Simulation summary

| crystal | space group | case | theory | result | experiment |
|---|---|---|---|---|---|
| Nb6Cr2Sn | #44 | -1.5% equibiaxial strain in (001) | DFT (r2SCAN) | unit-cell edge length a 3.197 Å; unit-cell parameter b 9.446 Å; cell length c 9.919 Å; density ρ 8.650 g/cm³; mean nearest-neighbor separation 2.669 Å; shortest Nb–X distance (X in the first shell) 2.589 Å | - |
| Sr2Ca2SiGe | #74 | - | hybrid DFT (HSE06) | unit-cell edge length a 6.997 Å; unit-cell parameter b 6.997 Å; cell length c 15.55 Å; density ρ 3.107 g/cm³; mean nearest-neighbor separation 3.078 Å; shortest Ge–X distance (X in the first shell) 3.054 Å | - |
| MoO2 | #160 | - | r2SCAN+D3(BJ) | unit-cell edge length a 2.809 Å; cell length c 14.80 Å; density ρ 6.302 g/cm³; mean nearest-neighbor separation 2.028 Å | MoO2 (P21/c): density 6.47 g/cm³ (given as specific gravity) |
| C4H20B4Br2N2O6 | P-1 | at 3 GPa | r2SCAN+D3(BJ) | unit-cell edge length a 4.775 Å; unit-cell parameter b 8.502 Å; cell length c 8.729 Å; density ρ 2.102 g/cm³; mean nearest-neighbor separation 1.156 Å; mean distance between the bromine site and the 3 closest atoms 2.255 Å | - |
| C6H8N2O2 | P21/c | -1% biaxial strain in the (010) plane | HSE06+D3 | unit-cell edge length a 4.050 Å; unit-cell parameter b 8.901 Å; cell length c 8.697 Å; density ρ 1.523 g/cm³; mean nearest-neighbor separation 1.161 Å; shortest O–X distance (X in the first shell) 1.286 Å | C6H8N2O2 (P21/c): a = 3.997, b = 8.918, c = 8.925 Å (single crystal, 173 K, single-crystal X-ray diffraction, on the paper's own axes) |
| Li6UO6 | #166 | +1% strain applied along the [1-100] axis | DFT (r2SCAN) | unit-cell edge length a 8.421 Å; cell length c 7.342 Å; density ρ 4.181 g/cm³; mean nearest-neighbor separation 1.952 Å; shortest U–X distance (X in the first shell) 2.092 Å; longest U–neighbour distance in the first coordination sphere 2.098 Å | unstrained Li6UO6 (R-3m): a = 8.338, c = 7.352 Å (diffraction) |
| Li3Ag2Cu | #38 | -2% equibiaxial strain in (001) | DFT (r2SCAN) | unit-cell edge length a 4.366 Å; unit-cell parameter b 2.765 Å; cell length c 14.82 Å; density ρ 5.572 g/cm³; mean nearest-neighbor separation 2.686 Å; shortest Ag–X distance (X in the first shell) 2.664 Å | - |
| In3GaAl6As6Sb4 | #5 | +1% strain applied along the [100] axis | hybrid DFT (HSE06) | unit-cell edge length a 6.059 Å; unit-cell parameter b 29.90 Å; cell length c 5.980 Å; density ρ 4.638 g/cm³; mean nearest-neighbor separation 2.564 Å; shortest Al–X distance (X in the first shell) 2.500 Å | - |
| Ta2Nb7 | #12 | at a pressure of 2 GPa | DFT (r2SCAN) | unit-cell edge length a 13.69 Å; unit-cell parameter b 4.644 Å; cell length c 5.420 Å; density ρ 10.47 g/cm³; mean nearest-neighbor separation 2.820 Å | - |
| CaGeP2O8 | #15 | - | DFT (PBEsol) | unit-cell edge length a 15.72 Å; unit-cell parameter b 5.091 Å; cell length c 7.787 Å; density ρ 3.622 g/cm³; mean nearest-neighbor separation 1.637 Å; angle β between the conventional lattice vectors a and c 117.0 degrees | - |
| PtSi4 | Ccce | at 7.5 GPa | DFT (r2SCAN) | unit-cell edge length a 5.438 Å; unit-cell parameter b 9.804 Å; cell length c 5.474 Å; density ρ 6.997 g/cm³; mean nearest-neighbor separation 2.401 Å; shortest Pt–X distance (X in the first shell) 2.459 Å | - |
| corundum-type Mg4Nb2O9 | - | - | hybrid DFT (HSE06) | unit-cell edge length a 5.148 Å; cell length c 13.98 Å; density ρ 4.419 g/cm³; mean nearest-neighbor separation 1.954 Å | a = 5.161, c = 14.028 Å (diffraction) |
| TaPd6Zn | #123 | at a pressure of 9 GPa | DFT (r2SCAN) | unit-cell edge length a 3.868 Å; cell length c 7.628 Å; density ρ 12.87 g/cm³; mean nearest-neighbor separation 2.713 Å; shortest Zn–X distance (X in the first shell) 2.722 Å; longest Zn–neighbour distance in the first coordination sphere 2.735 Å | - |
| TaW2ReS8 | #8 | +1% strain applied along the [001] axis | r2SCAN+D3(BJ) | unit-cell edge length a 24.65 Å; unit-cell parameter b 3.227 Å; cell length c 5.605 Å; density ρ 7.580 g/cm³; mean nearest-neighbor separation 2.406 Å; shortest S–X distance (X in the first shell) 2.391 Å | - |
| SmAg2Zn | #15 | - | DFT (PBEsol) | unit-cell edge length a 5.412 Å; unit-cell parameter b 12.93 Å; cell length c 5.347 Å; density ρ 8.752 g/cm³; mean nearest-neighbor separation 2.745 Å; angle β between the conventional lattice vectors a and c 118.9 degrees | - |
| Sc4CoCu3 | #123 | - | DFT (PBEsol) | unit-cell edge length a 3.162 Å; cell length c 12.88 Å; density ρ 5.540 g/cm³; mean nearest-neighbor separation 2.742 Å; shortest Co–X distance (X in the first shell) 2.695 Å; longest Co–neighbour distance in the first coordination sphere 2.695 Å | - |